Simulation summary

trigonal Ga7AlN8 (P3m1), C substitutional on N (C_{N}) (site 6 of 8), 4.17% C-doped | HSE (remark: doubtful) | calculated widest gap near the Fermi level: 2.834 eV
cubic MgZn3S4 (P-43m) | HSE | calculated widest gap near the Fermi level: 3.583 eV | calculated gap between filled and empty levels: 3.583 eV [experiment: Zn0.75Mg0.25S (alloy, P63mc): band gap = 3.95 eV (film, 300 K, optical transmission)]
B3 ZnO, H substitutional on O (H_{O}), 12.5% H-doped | HSE | calculated widest gap near the Fermi level: 2.977 eV | calculated gap between filled and empty levels: 0.000 eV [experiment: undoped ZnO (zinc blende, F-43m): band gap = 3.27 eV]
monoclinic RbCuCl3 (C2/c), neutral Rb vacancy (V_{Rb}), simulation box of 40 atoms | HSE (remark: doubtful: the moment doesn't fit the electron count, so bands are partly filled on this k-mesh) | calculated widest gap near the Fermi level: 0.958 eV | calculated gap between filled and empty levels: 0.000 eV | net spin moment of the cell: 7.456 μB | largest spin moment on one atom: 0.692 μB